Task: estimate the DFT (LDA) result for YGaAl2N4 (P-42m) (on the lattice of InGaAl2N4).
Answer: reciprocal of the direction-averaged inverse hole effective mass 1.858 m_e

Q: What does vdW-DF3-opt2 give for Ti₄Pt₄In₂BiSb (I4̄, no. 82)?
A: The ΔE_f is -0.66 eV atom⁻¹.

Q: What does hybrid DFT (HSE06) give for MgY₂SiO₆ (I4/m, no. 87)?
A: The calculated lowest direct band-gap energy E_dir is 5.391 eV.

Task: estimate the DFT (r2SCAN) result for TaTi3Mo4 (Pmmm).
Answer: D_calc 9.217 g/cm3, mean nearest-neighbour (NN) spacing 2.716 Å, lattice parameter along the a axis 3.175 Å, lattice parameter b 4.516 Å, length of lattice vector c 8.902 Å and ⟨d_NN⟩ (Ti site, 8-fold coordination) 2.742 Å

Task: estimate the rSCAN result for ScHfIrPd (F4̄3m, no. 216).
Answer: ΔE_f -0.96 eV atom⁻¹

Q: What does DFT (r2SCAN) give for Au₂AgZn (P4/mmm, no. 123) (P = 3 GPa) (remark: doubtful: two programs disagree under PBEsol)?
A: The length of lattice vector c is 7.206 Å and the maximum first-shell Ag–neighbour separation r_max is 2.994 Å.

Task: estimate the HSE06+BSE result for ordered Mg₂Si₀.₅Ge₀.₅O₄ (I4̄, no. 82).
Answer: E_b (lowest direct exciton) 0.698 eV, lowest optically allowed excitonic transition energy 4.915 eV and refractive index at λ = 589 nm from the Bethe–Salpeter equation 1.729

Q: What does DFT (r2SCAN) give for Ta2N (P-31m)?
A: The basal-plane ρ_e-ph at 300 K is 40.95 micro-ohm cm, the ρ_ph(300 K) along c is 19.32 micro-ohm cm, the electron-phonon mass enhancement parameter λ is 0.410 and the electron mean free path λ (300 K) is 6.051 nm.
In the lab, Ta2N (hexagonal, P63/mmc) shows a resistivity of 263 μΩ cm. In the lab, Ta2N (phase not stated) shows a resistivity of 263 μΩ cm (293 K).

Q: What does PET-MAD-S 1.6 (machine-learned potential) give for Ba₂SrY (Pmmm, no. 47) (remark: without LO-TO splitting)?
A: The maximum zone-center phonon frequency (no LO-TO splitting) is 106 cm-1.

Q: What does HSE06+D3 give for Bi2STeCl2 (P3m1) (+2% uniaxial strain along [0001], other dimensions held)?
A: The calculated bandgap energy is 1.64 eV.

Q: What does DFT (PBEsol) give for LiBa2SbO (P4/mmm) (remark: without LO-TO splitting)?
A: The maximum zone-center phonon frequency (no LO-TO splitting) is 253 cm-1.

Task: estimate the DFT (PBEsol) result for Ag2Ga2SeSTe2 (P1).
Answer: electron effective mass 0.06 m_e

Q: What does PET-OMat-S (machine-learned potential) give for monoclinic wolframite-type CuWO₄ (+3% (010) biaxial strain) (remark: not the ground state)?
A: The average volume per atom is 11.9 Å^3/atom.
Measurements on unstrained CuWO4 (P-1) find a volume of 11.02 Å³/atom (diffraction).

Q: What does DFT (r2SCAN) give for HfTiP (P-62m)?
A: The average volume per atom is 16.0 Å^3/atom.

Q: What does PET-OMat-S (machine-learned potential) give for TiCuAl₂ (P4/mmm, no. 123)?
A: The incompressibility is 114 GPa.

Q: What does hybrid DFT (HSE06) give for V₄Rh₄Ga₂BiSb (I4̄, no. 82)?
A: The calculated bandgap energy is 1.14 eV.

Q: What does hybrid DFT (HSE06) give for PtPdAgIn (Pmmm, no. 47)?
A: The average volume per atom is 16.7 Å^3/atom.

Q: What does r²SCAN+rVV10 give for ZrGeS₃Te (P3m1, no. 156)?
A: The D_calc is 4.632 g/cm3, the mean nearest-neighbour (NN) spacing is 2.555 Å, the lattice parameter along the a axis is 3.609 Å, the length of lattice vector c is 12.32 Å and the ⟨d_NN⟩ (Ge site, 6-fold coordination) is 2.474 Å.

Task: estimate the DFT (PBEsol) result for CdHg5Se3Te3 (P3m1).
Answer: average volume per atom 31.6 Å^3/atom

Q: What does DFT (LDA) give for Ta₂GaC (R3̄m, no. 166)?
A: The ΔE_f is -0.50 eV atom⁻¹.

Q: What does hybrid DFT (HSE06) give for Pd₄AuSn (C2, no. 5)?
A: The DOS within ~0.4 eV of E_F is 0.338 states/eV per atom and the maximum zone-centre vibrational frequency of the computational cell is 186.3 cm-1.

Q: What does DFT (r2SCAN) give for Mg₂Si (Fm3̄m, no. 225)?
A: The lowest optical phonon frequency at Γ (imaginary shown as negative) is 266.5 cm-1, the isotropic average of the lattice thermal conductivity tensor at 300 K is 13.00 W/m·K and the direction-averaged lattice contribution to the thermal conductivity at 300 K with every element isotopically pure is 14.13 W/m·K.
When it is measured, the thermal conductivity is 8 W/(m K).

Q: What does DFT (PBEsol) give for Lu₃ScZn₂In₂ (I4mm, no. 107)?
A: The ΔE_f is -0.41 eV atom⁻¹.

Q: What does PET-MAD-S 1.6 (machine-learned potential) give for ordered Ti₂Mo₀.₅W₀.₅C₂ (Pm, no. 6) (-0.75% (001) biaxial strain) (remark: without LO-TO splitting)?
A: The maximum zone-center phonon frequency (no LO-TO splitting) is 675 cm-1.

Task: estimate the AM05 result for wurtzite ZnO (P6₃mc, no. 186) (+0.8% (101̄0) biaxial strain).
Answer: average volume per atom 11.9 Å^3/atom
Experimentally, unstrained ZnO (P63mc) has a volume of 11.80 Å³/atom (diffraction).

Q: What does MACE-MPA-0 (machine-learned potential) give for Ag₂GeTe₃ (Cmc2₁, no. 36)?
A: The ΔE_f is -0.11 eV atom⁻¹.

Q: What does PET-OMat-S (machine-learned potential) give for Hf₂TaIn (P4/mmm, no. 123)?
A: The lowest optical phonon frequency at Γ (imaginary shown as negative) is 104.2 cm-1.

Task: estimate the WC result for ordered Mg₀.₅Cd₀.₅S₀.₅Se₀.₅ (P3m1, no. 156).
Answer: reciprocal of the direction-averaged inverse hole effective mass 0.483 m_e

Task: estimate the optB88-vdW result for ScNb₂Zn (P4/mmm, no. 123) (remark: doubtful).
Answer: Fermi-surface average of v_F 2.568 10⁵ m/s

Q: What does DFT (PBEsol) give for Ga₂SiS (I4̄2d, no. 122) (uniaxial [100] strain of +1%)?
A: The elastic strain energy is 0.422 meV per atom and the uniaxial stress (tension positive) is 0.642 GPa.

Task: estimate the PBEsol+D3(BJ) result for hexagonal CdTe (+2% (112̄0) biaxial strain) (remark: without LO-TO splitting).
Answer: maximum zone-center phonon frequency (no LO-TO splitting) 160 cm-1
Measurements on unstrained CdTe (F-43m) find a highest zone-centre phonon of 141 cm⁻¹ (Raman scattering).

Q: What does optB86b-vdW give for V (Pm3̄n, no. 223)?
A: The average volume per atom is 13.4 Å^3/atom.
As measured, V (Im-3m) has a volume of 13.72 Å³/atom (diffraction).